First-principles data

Crystal & Space group & System & Method & Remark & Result & measured \\
\hline
rhombohedral MgCdZn$_{5}$O$_{7}$ & R3m & external pressure of 10 GPa & PET-MAD-S 1.6 (machine-learned potential) & - & volume per atom 11.6 A^3/atom & - \\
VMoCu14 & Imm2 & on the lattice of VMoNi14 & SOGGA & - & net magnetization 0.11 Bohr magnetons per atom & - \\
monoclinic V$_{3}$Pd$_{7}$ & C2/m & FM state & LDA (VWN) & - & density of states within about 0.4 eV of the Fermi energy 1.178 states/eV per atom; spin polarization near E$_{F}$ 33.88 %; highest spin magnetic moment among all atomic sites 1.071 μB & - \\
SnGe2SiO8 & Cmmm & +1.6% uniaxial strain along [010], other dimensions held & GGA-PBEsol & - & directionally averaged hole effective mass (harmonic mean) 1.420 mₑ; energy difference ΔE with respect to the unstrained lattice 3.165 meV/atom; uniaxial tensile stress (negative in compression) 6.964 GPa & - \\
NaCdI3 & R-3 & +2% biaxial strain in the (0001) plane & r²SCAN & - & m$_{e}$* 0.32 mₑ & - \\
orthorhombic Ti$_{5}$NbFe$_{6}$ & Immm & - & SevenNet-l3i5 (machine-learned potential) & - & polycrystalline shear modulus in the Voigt-Reuss-Hill approximation 49.40 GPa; polycrystalline Young's modulus (Hill) 136.3 GPa; isotropic Poisson ratio (VRH) 0.380; aggregate compressional wave velocity V$_{P}$ 6.024 km s⁻¹; transverse wave speed c$_{T}$ in a polycrystalline solid 2.652 km s⁻¹; elastic Debye temperature θ$_{D}$ 377.7 K & - \\
Pb5Se4Te & Immm & - & r²SCAN & - & directionally averaged hole effective mass (harmonic mean) 0.130 mₑ & - \\
monoclinic Ba$_{5}$Hg & C2/m & - & GGA-PBEsol & without LO-TO splitting & highest optical phonon frequency at Γ 85 cm-1 & - \\
AuIn2AsS2 & I-4m2 & - & r²SCAN & - & calculated band-gap energy 0.00 eV & - \\
trigonal In$_{3}$Al$_{2}$BP$_{6}$ & P3m1 & - & GGA-PBEsol & - & volume per atom 21.4 A^3/atom & - \\
hexagonal Nb$_{3}$VTe$_{8}$ & P$\bar{6}$m2 & - & DFT-LDA & doubtful & volume per atom 24.4 A^3/atom & - \\
rhombohedral IrNi$_{2}$Ge$_{4}$ & R$\bar{3}$m & - & optB88-vdW & - & density of states within about 0.2 eV of the Fermi energy 0.349 states/eV per atom & - \\
AuIn2 & Fm-3m & +3% biaxial strain in the (110) plane, other dimensions held & DFT-LDA & doubtful & energy difference ΔE with respect to the unstrained lattice 19.23 meV/atom & - \\
monoclinic C$_{16}$H$_{24}$Cl$_{4}$CuN$_{2}$ & C2 & - & HSE06+D3 & doubtful & directionally averaged hole effective mass (harmonic mean) 6.142 mₑ & - \\
orthorhombic Zr$_{2}$CdN & Cmcm & - & GGA-PBEsol & without LO-TO splitting & highest optical phonon frequency at Γ 540 cm-1 & - \\
cubic LiZrPtGa & F$\bar{4}$3m & - & r²SCAN & - & calculated band-gap energy 1.60 eV & - \\
tetragonal La$_{2}$FeGaC & P4/mmm & - & HSE & doubtful; without LO-TO splitting & highest optical phonon frequency at Γ 601 cm-1 & - \\
rhombohedral BeCd$_{3}$S$_{2}$Te$_{2}$ & R3m & - & r²SCAN & without LO-TO splitting & highest optical phonon frequency at Γ 575 cm-1 & - \\
AgTiSnS4 & Imma & +1% uniaxial strain along [001] & r²SCAN & - & density of states within about 0.4 eV of the Fermi energy 0.305 states/eV per atom; energy difference ΔE with respect to the unstrained lattice 0.341 meV/atom; uniaxial tensile stress (negative in compression) 0.537 GPa & - \\
monoclinic C$_{6}$H$_{11}$Cl$_{3}$O$_{2}$ & P2$_{1}$/c & external pressure of 2 GPa & HSE06+D3 & - & calculated band-gap energy 7.21 eV & - \\
trigonal RbNiO$_{6}$I & P312 & - & LDA+U & without LO-TO splitting & highest optical phonon frequency at Γ 678 cm-1 & - \\
triclinic C$_{4}$H$_{10}$O & P1 & external pressure of 6 GPa & r2SCAN+D3(BJ) & - & frequency of the lowest Γ-point optical mode (negative values denote imaginary frequencies) 103.7 cm-1 & - \\
triclinic ordered GaSb$_{0.5}$As$_{0.5}$ & P1 & Cm ordered phase, 58% dissimilar pairs & r²SCAN & - & ΔE relative to the P3m1 configuration -6.326 meV/atom & - \\
trigonal ordered In$_{0.5}$Al$_{0.5}$P$_{0.5}$As$_{0.5}$ & P3m1 & +3% axial strain along [1$\bar{1}$00] at fixed cross-section & HSE & - & average nearest-neighbor distance 2.495 Å; minimum first-shell distance around As 2.466 Å; distance from arsenic to the furthest atom in its first coordination sphere 2.596 Å & - \\
rhombohedral ordered Sc$_{0.2}$In$_{0.6}$Al$_{0.2}$N & R3m & - & HSE & - & calculated band-gap energy 1.48 eV & - \\
CSe2 & P42/mnm & - & PBEsol+D3 & doubtful & m$_{e}$* 0.76 mₑ & - \\
HfTi2Cu4Si4 & Imm2 & +0.5% biaxial strain in the (010) plane & CHGNet 0.3.0 (machine-learned potential) & - & volume per atom 14.0 A^3/atom & - \\
tetragonal CSi$_{4}$ & I$\bar{4}$m2 & - & GGA-PBEsol & - & density of states within about 0.2 eV of the Fermi energy 0.107 states/eV per atom & - \\
rhombohedral Ru$_{2}$RhAl$_{4}$ & R$\bar{3}$m & - & HSE & - & C33 306.1 GPa; C44 58.14 GPa; isotropic Poisson ratio (VRH) 0.314; aggregate compressional wave velocity V$_{P}$ 6.412 km s⁻¹; transverse wave speed c$_{T}$ in a polycrystalline solid 3.340 km s⁻¹; elastic Debye temperature θ$_{D}$ 456.3 K & - \\
cubic BaSi$_{2}$ & P4$_{3}$32 & - & LAK & doubtful: it includes the strain energy of another functional's geometry & formation energy from the elements -0.31 eV atom⁻¹ & BaSi2 (Pnma): formation enthalpy -140 kJ/mol (powder, Knudsen effusion vapour pressures) \\
CsPbCO3F & P-6m2 & - & HSE & - & cell parameter a 5.444 Å; lattice parameter c 4.997 Å; D$_{calc}$ 5.426 g/cc; average nearest-neighbor distance 1.894 Å & a = 5.389, c = 5.107 Å \\
tetragonal Mg$_{7}$MnO$_{8}$ & P4/mmm & -1% [110] uniaxial strain & r²SCAN & - & volume per atom 9.4 A^3/atom & - \\